First-principles data

formula	symmetry	case	theory	remark	volume [A^3/atom]	measured
C4H4N6S2	C2/c	-	rVV10	-	11.5	volume 11.82 Å³/atom (293 K, diffraction)
TaZrHfO6	Cmmm	-	DFT (r2SCAN)	-	10.6	-
HfSc2BaO6	P4/mmm	-	DFT (r2SCAN)	-	12.9	-
C5H10N2O6	P21	at 6 GPa	rVV10	doubtful: the cell isn't fully relaxed	7.3	C5H10N2O6 (P21) at ambient pressure: volume 9.01 Å³/atom (80 K, diffraction)
La3Ni2S6	I4/mmm	-1.2% biaxial strain in the (001) plane	DFT (r2SCAN)	-	21.6	-
GeSi2O6	C222	-0.8% biaxial strain in the (001) plane	DFT (PBEsol)	-	14.8	-
AuNi6Pt	P4/mmm	-	EAM (force field)	-	11.9	-
MoZr2Ge2	P4/mbm	-	DFT (PBEsol)	-	17.5	-
NbHf2Se3Te3	P3m1	-	rev-vdW-DF2	-	26.0	-
RuTiHf2	P4/mmm	(001)-plane biaxial strain: -0.75%	DFT (r2SCAN)	-	18.1	-
AlCuTi2	P21/m	under uniaxial strain of +2.4% in the [100] direction	DFT (PBEsol)	-	15.1	-
MoP	P-6m2	+1% biaxial strain in the (11-20) plane	r²SCAN+D3(BJ)	-	14.4	unstrained MoP (P-6m2): volume 14.35 Å³/atom (diffraction)
Pt3Co	Cmmm	-	DFT (PBEsol)	-	14.1	Pt3Co (Pm-3m): volume 14.06 Å³/atom (diffraction)
Pd2W3	I4/mmm	-	PBEsol+SOC	-	15.1	-
Hg3Zn2S5	R3m	-	DFT (r2SCAN)	-	23.4	-
ZrHf3O8	P-4m2	(110)-plane biaxial strain: -3%	DFT (PBEsol)	-	10.3	-